crystal, space group, case, functional, remark, result, experiment
cubic ordered In₀.₇₅Ga₀.₂₅P, No. 215, uniaxial [111] strain of -1%, PBE0@PBE, -, theoretical minimum vertical band gap 2.287 eV, "In0.75Ga0.25P (P63mc): band gap 1.6 eV (nanostructure, 10 K, photoluminescence assigned to band-to-band emission)"
VPbPCl, -, "sheet, on the lattice of TaPbPCl", PBE, doubtful, DOS near E_F (about ±0.2 eV) 0.402 states/eV per atom, -